1. BaSrNb4O12 [P2/m], +2.4% biaxial strain in the (100) plane: PET-OMat-S (machine-learned potential) energy relative to the unstrained structure 7.936 meV atom⁻¹, average in-plane normal stress (+ tensile, − compressive) 3.641 GPa
2. CuAlSiO4 [No. 82]: DFT-PBEsol (remark: doubtful) mean electronic dielectric constant ε∞ 3.334, mean long-wavelength refractive index 1.826
3. HfZr2NbTe8 [No. 12]: MS-B86bl density of states within about 0.4 eV of the Fermi energy 0.443 states/eV per atom
4. LaAlF6 [Fm-3m], -1% uniaxial strain along [110]: DFT-PBEsol (remark: doubtful) reciprocal of the direction-averaged inverse hole effective mass 5.617 m0
5. C20H17N3O3 [No. 1]: rVV10 (remark: doubtful) CBM effective mass 4.44 m0
6. C9H6FeO8 [No. 2], at 1.5 GPa: HSE06+D3(BJ) atomic volume 10.6 Å3/atom; vs experiment: C9H6FeO8 (P-1) at ambient pressure: volume 11.81 Å³/atom (100 K, diffraction)
7. Pt5NiZn4 [No. 123]: PBEsol+SOC density of states within about 0.2 eV of the Fermi energy 0.563 states/eV per atom, maximum atom-resolved spin moment 0.609 μB, maximum absolute local orbital moment 0.036 μB
8. V6MoFe [No. 200]: MACE-MPA-0 (machine-learned potential) bulk modulus K 154 GPa